Computed values

r2SCAN gives Cd2RuZn3 (#166) an electronic DOS in a window of about ±0.4 eV centered on the Fermi energy of 0.364 states/eV per atom and a largest normal-mode wavenumber at the simulation cell's Brillouin-zone center of 292.8 cm⁻¹.

HSE06 predicts that NbTa3Si2 (Fmm2) has an E_form of -0.7 eV per atom.

r²SCAN+rVV10 gives Cu2AlInSe4 (#82) (remark: doubtful: it includes the strain energy of another functional's geometry) a mixing energy relative to CuInSe2 and CuAlSe2 in the I-42d structure of 3.682 meV per atom.

vdW-DF-cx predicts that ZrTa2Si2 (#127) has an electronic DOS in a window of about ±0.2 eV centered on the Fermi energy of 0.245 states/eV per atom.

r2SCAN predicts that K2AcYSe4 (#10) has an ε(0) of 12.

PBEsol gives SrGe4Se5 (Immm) a volume per atom of 23 Å³/atom.

r2SCAN predicts that Ba2MgO2Cl2 (#12) has a volume per atom of 23 Å³/atom.

PBEsol predicts that Cd3Cu (#25) has an electronic DOS in a window of about ±0.2 eV centered on the Fermi energy of 0.238 states/eV per atom, a mean Fermi velocity ⟨v_F⟩ of 12.93 10⁵ m/s, a Voigt–Reuss–Hill shear modulus of 31.14 GPa, a Young's modulus (Voigt–Reuss–Hill average) of 82.95 GPa, an orientationally averaged unscreened plasma frequency of 8.298 eV and a ρ × λ (directional average) of 10.07 10⁻¹⁶ Ω m².

r²SCAN+rVV10 predicts that Ti3V2CrN6 (C2/m) (remark: doubtful: the reference from which the result counts may be unsound) has a mixing energy relative to TiCrN2 and TiVN2 in the R-3m structure of 0.413 meV per atom.

r2SCAN predicts that Ta2Ti2GeSi (#99) (remark: without LO-TO splitting) has an ω_max(Γ) of 418 cm⁻¹.

PBEsol+D3(BJ) predicts that HgTe (F-43m) (-1.5% uniaxial strain along [110], other dimensions held) has a calculated bandgap of 0.0 eV. In the lab, unstrained HgTe (F-43m) shows a band gap of 0 eV (a semimetal, at an unstated temperature).

PET-OMat-S (machine-learned potential) gives Mo3Ir (#10) a volume per atom of 15 Å³/atom.